KO3Br in R3m, No. 160 (-2% biaxial strain in the (0001) plane) was studied in GW (G₀W₀@PBE), where its calculated min. direct gap equals 6.550 eV.
Ga2CS in R3m, No. 160 was studied in vdW-DF2, where its calculated min. direct gap equals 0.646 eV.
BiGaO3 in I4/mcm (on the lattice of BiAlO3) was studied in mBJ, where its calculated min. direct gap equals 2.733 eV.
In the lab, SrHfO3 (Pnma) shows a band gap of 6.1 eV (film, spectroscopic ellipsometry). Within HSE06, cubic strontium hafnate in Pm-3m, No. 221 is found to have a calculated min. direct gap of 5.814 eV.
Within r2SCAN+D3(BJ)-ATM, α-LiSiNO (-3.6% uniaxial strain along [010]) is found to have a calculated min. direct gap of 6.624 eV.
ZnCdPb4O6 in Cm, No. 8 was studied in HSE06@PBE, where its calculated min. direct gap equals 3.062 eV.
Ga2AlP3 in I-4m2, No. 119 (-2.4% biaxial strain in the (001) plane) was studied in GGA-PBEsol, where its calculated min. direct gap equals 1.813 eV.
Within HSE06@PBE, AlGa4PAs4 in Cm, No. 8 is found to have a calculated min. direct gap of 1.456 eV.
As measured, ZnSe (P63mc) has a band gap of 2.8 eV (wurtzite, 0 K, direct). Within HSE06, wurtzite ZnSe in P63mc is found to have a calculated min. direct gap of 2.491 eV.
Sc3InAl2N6 in C2, No. 5 (-3% uniaxial strain along [001], other dimensions held) was studied in PBE0, where its calculated min. direct gap equals 3.647 eV.
An atomically thin sheet of molybdenum disulphide (+1% uniaxial strain along a shortest lattice vector) was studied in PBE+SOC, where its calculated min. direct gap equals 1.538 eV.
Within GW (G₀W₀@PBE), Sn2SSe in Pmn21, No. 31 (+2% biaxial strain in the (010) plane, other dimensions held) is found to have a calculated min. direct gap of 1.356 eV.
In2GaAlN4 in Pm, No. 6 was studied in r²SCAN, where its calculated min. direct gap equals 1.044 eV.
Ge5HfN8 in Pm, No. 6 was studied in r2SCAN0, where its calculated min. direct gap equals 3.914 eV.
Experiment gives ZnO (P63mc) a band gap of 3.37 eV (wurtzite). zincite (zinc(II) oxide) was studied in GW (G₀W₀@PBE), where its calculated min. direct gap equals 2.044 eV.
Within GW (G₀W₀@PBE), PbMg5S3Se3 in Cm is found to have a calculated min. direct gap of 3.514 eV.